DFT results

| Compound | Space group | System | Method | Remark | Calculated smallest valence-to-conduction band gap at the same k-point [eV] | observed |
|---|---|---|---|---|---|---|
| Cs2SO3 | P-3m1 | - | HSEsol | - | 5.674 | - |
| Al8P7As | Fmm2 | - | GW (G₀W₀@r2SCAN) | - | 2.386 | - |
| tin | Cmcm | -1.5% isotropic strain within the (001) plane | r2SCAN | doubtful: the gap is so narrow that the bands may be crossed or inverted | 0.217 | unstrained Sn (Fd-3m): band gap = 0 eV (at an unstated temperature) |
| C10H18Br2N4S2Sn | P-1 | pressurized to 6 GPa | r2SCAN+D3(BJ) | - | 3.746 | - |